Computed values

compound & space group & experiment & theory & remark & result \\
\hline
rhombohedral Sc$_{3}$TaAl$_{8}$ & R3m, no. 160 & - & DFT-r2SCAN & - & permittivity at 633 nm (ε1) 0.73; permittivity at 633 nm (ε2) 33 \\
rhombohedral PbSn$_{2}$As$_{2}$ & R$\bar{3}$m, no. 166 & - & r2SCAN+rVV10 & - & permittivity at 633 nm (ε1) -16; permittivity at 633 nm (ε2) 59 \\
K2Li2CeO4 & C2/m & - & DFT-r2SCAN & - & electron mass (along b) 10 m_e \\
orthorhombic MnCl$_{2}$·H$_{2}$O & Pnma, no. 62 & - & r2SCAN+U+rVV10 & - & mean Bader basin volume (Mn) 11.0 Å³; mean Bader basin volume (O) 18.6 Å³; mean Bader basin volume (H) 2.1 Å³; mean Bader basin volume (Cl) 29.7 Å³ \\
triclinic C$_{24}$H$_{24}$O$_{18}$Yb$_{2}$ & P$\bar{1}$, no. 2 & - & r2SCAN+rVV10 & - & other spins edge below the valence band top 0.00 eV; other spins edge above the conduction band bottom 2.54 eV \\
La2Au4Zn3Ga & P-4m2 & - & DFT-r2SCAN & - & bulk modulus 97 GPa \\
monoclinic CoV(PO$_{4}$)$_{2}$ & P2$_{1}$/m, no. 11 & - & r2SCAN+U & - & shear modulus 49.4 GPa; Young's modulus 117 GPa; Poisson ratio 0.19; density 3.62 g/cm³; hydrostatic bulk modulus 58.9 GPa; universal anisotropy index 0.55 \\
monoclinic La$_{4}$CoIn & C2/m, no. 12 & - & DFT-r2SCAN & - & permittivity at 633 nm (ε1) -4.1; permittivity at 633 nm (ε2) 23 \\
orthorhombic Eu$_{3}$OsO$_{7}$ & Cmcm, no. 63 & volume 13.43 Å³/atom (diffraction) & DFT-r2SCAN & - & volume 13.4 Å³ per atom \\
monoclinic CuZnCoF$_{6}$ & C2/c, no. 15 & - & r2SCAN+U & - & volume 11.4 Å³ per atom \\
monoclinic TlPuGeS$_{3}$ & P2$_{1}$/m, no. 11 & - & r2SCAN+rVV10 & - & field gradient Vzz (Tl) 12.9 ×10²¹ V/m²; field gradient's asymmetry (Tl) 0.79; field gradient Vzz (Ge) -7.08 ×10²¹ V/m²; field gradient's asymmetry (Ge) 0.21; quadrupole coupling size (Ge) 33.6 MHz; highest NQR line (Ge) 5.57 MHz \\
Tb2Cu2In & P4/mbm & - & DFT-r2SCAN & metallic, and in good metals electrons carry most of the heat & bulk over shear modulus 2.45; longitudinal sound speed 3.69 km/s; transverse sound speed 1.90 km/s; mean sound speed 2.13 km/s; Debye temperature 229 K; minimum lattice thermal conductivity 0.55 W/(m K) \\
monoclinic Cu$_{5}$Al$_{2}$Te$_{7}$ & C2, no. 5 & - & r2SCAN+rVV10 & - & mean Bader charge (Cu) 0.22 e; mean Bader charge (Al) 1.94 e; mean Bader charge (Te) -0.71 e \\
K2CoSnO4 & I-4 & - & r2SCAN+U & - & hole mass (in the ab plane) 3.5 m_e \\
monoclinic CsKBe$_{2}$Cl$_{6}$ & C2/c, no. 15 & - & r2SCAN+rVV10 & - & electron mass (at 18° from [10−1]) 0.47 m_e; electron mass (along b) 0.53 m_e; electron mass (at 6° from [101]) 0.56 m_e \\
monoclinic KLiFeCl$_{4}$ & P2$_{1}$, no. 4 & - & r2SCAN+U+rVV10 & - & nearest neighbours (Fe–Cl) 2.38 Å; nearest neighbours (Li–Cl) 2.46 Å; nearest neighbours (K–Cl) 3.04 Å \\